Simulation summary

formula	symmetry	case	method	volume per atom [A^3/atom]	expt.
half-Heusler NbIrGe	-	-	DFT (PBEsol)	17.6	NbIrGe (Pnma): volume = 15.52 Å³/atom (diffraction)
ordered Cs0.5Rb0.5MgSb0.75As0.25	I4mm	-	DFT (LDA)	31.8	-
strontium lutetium iron oxide (SrLuFe2O5)	P4/mmm	-	r2SCAN+rVV10	11.9	-
beta-PbO	-	-1% uniaxial strain along [010]	optB88-vdW	19.8	unstrained PbO (Pbcm): volume = 19.30 Å³/atom (diffraction)